Simulation summary

Formula  Symmetry  Case  Functional  Remark  Result  measured
TiSnMoO7  P21/c  -  HSE06  -  theoretical minimum direct band gap 2.78 eV; theoretical band-gap energy (incl. SOC) 2.78 eV  -
Cs3K(TeO3)2  P-3  -  HSE06  -  theoretical minimum direct band gap 4.91 eV  -
Sb4OS3Br4  P1  -  r²SCAN  -  theoretical minimum direct band gap 2.36 eV; theoretical band-gap energy (incl. SOC) 2.10 eV  -
HgCd4TeSe4  I-4  -  HSE06  -  theoretical minimum direct band gap 1.13 eV  -
K2Ni2Si2O7  P-31m  -  r2SCANh  -  theoretical minimum direct band gap 4.88 eV; mass per unit volume 4.20 g cm⁻³; energy relative to competing phases 35 meV/atom  -
Lu2MgAl4Te4S6  P-3m1  -  HSE06+D3  -  theoretical minimum direct band gap 2.91 eV; theoretical band-gap energy (incl. SOC) 2.59 eV; mass per unit volume 4.59 g cm⁻³; energy relative to competing phases 52 meV/atom  -
SrZnAlF7  C2/c  -  HSE06  -  theoretical minimum direct band gap 7.98 eV  -
Ba4As2Se  Pnma  -  HSE06  -  theoretical minimum direct band gap 1.60 eV; theoretical band-gap energy (incl. SOC) 1.59 eV  -
TeO2  P2/c  -  HSE06  -  theoretical minimum direct band gap 3.77 eV  TeO2 (alpha-TeO2 (paratellurite), P41212): smallest direct gap = 3.79 eV (powder, diffuse reflectance spectroscopy)
Al2GeSiS6  Cc  -  HSE06  -  theoretical minimum direct band gap 3.67 eV; theoretical band-gap energy (incl. SOC) 3.53 eV  -
ordered Ga0.75Al1.25O3  R3  -  HSE06  -  theoretical minimum direct band gap 6.39 eV; theoretical band-gap energy (incl. SOC) 6.32 eV  -
Sc3AlTe4Se2  I41/amd  -  HSE06  -  theoretical minimum direct band gap 0.53 eV  -
SnIrBr5  P21/c  no spin  r²SCAN  -  theoretical minimum direct band gap 2.06 eV  -
Mg9Al2P8  Cc  -  HSE06  -  theoretical minimum direct band gap 1.98 eV  -
ZrO2  Pnma  -  r²SCAN  -  theoretical minimum direct band gap 4.65 eV  ZrO2 (monoclinic, P21/c): smallest direct gap = 5.3 eV (electron energy loss spectroscopy)
Zn5Al18O32  R3m  -  HSE06  -  theoretical minimum direct band gap 5.50 eV; mass per unit volume 4.28 g cm⁻³; energy relative to competing phases 18 meV/atom  -
Te2Se  P63mc  -  r2SCAN+rVV10  -  theoretical minimum direct band gap 0.65 eV  -
Cu2Ta3HS6  P63/mcm  -  HSE06  -  theoretical minimum direct band gap 0.92 eV  -
MgAl2SiN4  Pmn21  -  r²SCAN  -  theoretical minimum direct band gap 5.05 eV  -
LaAlWO6  P-31c  -  HSE06  -  theoretical minimum direct band gap 4.65 eV  -
H3P7O9  P1  -  r²SCAN  -  theoretical minimum direct band gap 4.31 eV  -
Ag2BiBrClF3  P-1  -  HSE06  -  theoretical minimum direct band gap 3.10 eV; theoretical band-gap energy (incl. SOC) 3.05 eV; mass per unit volume 4.97 g cm⁻³; energy relative to competing phases 32 meV/atom  -
MgCd4O5  I4/m  -  r²SCAN  -  theoretical minimum direct band gap 1.71 eV  -
Mg12C15H16Cl24  P3  -  HSE06  -  theoretical minimum direct band gap 2.75 eV  -
Mn2TiO6  Pnnm  -  HSE06  -  theoretical minimum direct band gap 2.34 eV  -
SrCuP  P63/mmc  -  HSE06  -  theoretical minimum direct band gap 1.07 eV; theoretical band-gap energy (incl. SOC) 0.33 eV  -
CdSnO3  R3c  -  HSE06  -  theoretical minimum direct band gap 2.50 eV; theoretical band-gap energy (incl. SOC) 2.49 eV; mass per unit volume 7.51 g cm⁻³; energy relative to competing phases 31 meV/atom  CdSnO3 (Pnma): optical gap = 3.0 eV (at an unstated temperature); CdSnO3 (perovskite type, Pnma): density = 7.615 g/cm³ (X-ray cell volume); CdSnO3 (perovskite): band gap = 3.0 eV
PrNb3O9  Pna21  -  HSE06  4f levels left out  theoretical minimum direct band gap 3.66 eV  -
Zn2PtO4  P21/m  -  HSE06  -  theoretical minimum direct band gap 3.38 eV; theoretical band-gap energy (incl. SOC) 3.34 eV; mass per unit volume 8.27 g cm⁻³; energy relative to competing phases 19 meV/atom  -
Ba2CaSnTe4  R-3m  -  r²SCAN  -  theoretical minimum direct band gap 1.79 eV; theoretical band-gap energy (incl. SOC) 1.57 eV  -
GaSiAs  Cmc21  -  HSE06  -  theoretical minimum direct band gap 1.43 eV; theoretical band-gap energy (incl. SOC) 1.27 eV  -
ordered Ba0.2Ca0.8Te  C2/m  -  HSE06  -  theoretical minimum direct band gap 2.78 eV; theoretical band-gap energy (incl. SOC) 1.92 eV  -